Calculated properties

formula  symmetry  case  measured  method  remark  result
AuPO4  I-4, No. 82  -  -  r2SCAN  doubtful: two programs disagree under PBEsol  unit-cell parameter c 4.265 angstrom
beta-cristobalite SiO2  I-42d  +1% uniaxial strain along [110]  unstrained SiO2 (amorphous, fused silica): band gap = 9.0 eV (298 K)  HSE06  -  theoretical electronic band gap 7.64 eV
Al3P2As  Imm2, No. 44  -  -  rMGGAC  doubtful  electron effective mass m* 0.33 m₀
NaSbTe2  C2/m, No. 12  -  NaSbTe2 (alloy, Fm-3m): band gap = 0.47 eV  HSE06  -  theoretical electronic band gap 1.15 eV
Sc2CS  R-3m  -  -  HSE06  doubtful: it includes the strain energy of another functional's geometry  formation enthalpy -1.54 eV/atom
AgRuAu2  I-4m2  -  -  HSE06  -  magnetic moment per atom 0.61 μB/atom
CuAl  P6/mmm, No. 191  -  CuAl (body-centered orthorhombic): band gap = 0 eV (metallic, no gap)  SOGGA  -  theoretical electronic band gap 0.00 eV
InGa4P3As2  R3m  +0.5% uniaxial strain along [11-20]  -  r2SCAN+rVV10  -  average volume per atom 22.1 Å^3/atom
YZn2Si  Amm2, No. 38  on the lattice of YZn2Ga  -  HSE06  -  density of electronic states g(E) within roughly 0.2 eV on either side of the Fermi level 0.260 states/eV per atom
Rb4Na2PAs  P-6m2, No. 187  -  -  HSE06  without LO-TO splitting  highest Γ-point phonon frequency 161 cm⁻¹
Cd4Hg2S4TeSe  P1, No. 1  +4.5% biaxial strain in the (001) plane  -  SCAN  -  theoretical minimum direct band gap 0.215 eV
ZnY2ScN  P4/mmm  -  -  PBEsol  -  c33 188.2 GPa; c44 62.37 GPa; unscreened plasma energy averaged over polarisation directions 2.673 eV; basal-plane Drude plasma energy ħω_p 2.703 eV; intraband plasma frequency ω_p (E ∥ c) 2.612 eV; ρ_0λ averaged over transport directions 16.87 10⁻¹⁶ Ω m²
BAl6P6As  R3m, No. 160  -  -  r2SCAN  without LO-TO splitting  highest Γ-point phonon frequency 710 cm⁻¹
Zr4AuGe  I422, No. 97  -  -  PBEsol  -  density of electronic states g(E) within roughly 0.2 eV on either side of the Fermi level 1.134 states/eV per atom; polycrystalline shear modulus in the Voigt-Reuss-Hill approximation 43.12 GPa; Hill Young's modulus E_H 116.3 GPa; c11 177.7 GPa; c12 110.0 GPa; c13 105.0 GPa
Cu2InAlS2Se2  P1, No. 1  -  -  LDA  doubtful: it includes the strain energy of another functional's geometry  formation enthalpy -0.61 eV/atom
Ta2SiB  P63/mmc, No. 194  -  -  PBEsol  -  average volume per atom 14.1 Å^3/atom
Heusler MnPd2In  -  -  -  rVV10  -  average volume per atom 16.7 Å^3/atom
SiSn  P63mc, No. 186  -  -  GW (G₀W₀@HSE06)  -  theoretical electronic band gap 1.04 eV
Hf2TiN2  R-3m, No. 166  +2.25% shear strain between [0001] and [1-100]  -  PET-OMAD-S (machine-learned potential)  without LO-TO splitting  highest Γ-point phonon frequency 571 cm⁻¹
Mg3Nb2  R-3m, No. 166  -  -  r2SCAN+SOC  -  density of electronic states g(E) within roughly 0.2 eV on either side of the Fermi level 0.731 states/eV per atom
RhPtCu4  P4/mmm, No. 123  -  -  r2SCAN  -  product of resistivity and electron mean free path along the c direction 15.14 10⁻¹⁶ Ω m²
YCuSSe  P3m1, No. 156  -  -  PET-OMat-S+D3(BJ) (machine-learned potential)  -  orientation-averaged phonon thermal conductivity at room temperature 3.970 W/(m·K); phonon thermal conductivity κ_ph in the plane normal to c at room temperature 4.449 W/(m·K); lattice thermal conductivity in the c direction at room temperature 3.013 W/(m·K); direction-averaged lattice contribution to the thermal conductivity at room temperature with every element isotopically pure 3.993 W/(m·K)
Be4S3O  Cm  -  -  LDA  -  reciprocal of the direction-averaged inverse hole effective mass 0.571 m₀
AlB2N3  P3m1  +1% uniaxial strain along [11-20], other dimensions held  -  r2SCAN  -  mean nearest-neighbour (NN) spacing 1.593 angstrom; minimum first-shell distance around N 1.523 angstrom
Sr5MgS6  C2/m  -1.2% uniaxial strain along [010]  -  r2SCAN  -  E(ε) − E(0) 0.935 meV/atom; uniaxial stress σ (positive in tension) -0.970 GPa
MgCd2Zn2S5  R3m  -  -  r2SCAN  -  average volume per atom 22.4 Å^3/atom
2H-SiGe  -  at 4 GPa  -  WC  -  average volume per atom 20.5 Å^3/atom
Zn4As2IBr  I-4, No. 82  +1.6% biaxial strain in the (100) plane, other dimensions held  -  PBEsol  doubtful  total (electronic + ionic) dielectric constant 17.4
Sc2AlN3  C2/m, No. 12  -  -  HSE06  -  min. optical phonon freq. at Γ (imag. as negative) 111.8 cm⁻¹
Sc5InAlN7  R3m  -  -  r2SCAN  -  min. optical phonon freq. at Γ (imag. as negative) 84.77 cm⁻¹; orientation-averaged phonon thermal conductivity at room temperature 10.76 W/(m·K); phonon thermal conductivity κ_ph in the plane normal to c at room temperature 11.86 W/(m·K); lattice thermal conductivity in the c direction at room temperature 8.561 W/(m·K); direction-averaged lattice contribution to the thermal conductivity at room temperature with every element isotopically pure 10.76 W/(m·K)
LiScCuAl  F-43m, No. 216  -  -  rev-vdW-DF2  without LO-TO splitting  highest Γ-point phonon frequency 413 cm⁻¹
rock-salt AgBr  Fm-3m  -  longitudinal speed of sound = 3.06 km/s (low temperature, LA phonon velocity near zone centre), Debye temperature = 150 K  r2SCAN  -  polycrystalline P-wave velocity 3.037 km s⁻¹; shear sound speed (polycrystalline) 1.254 km s⁻¹; Debye temperature from elastic constants 146.1 K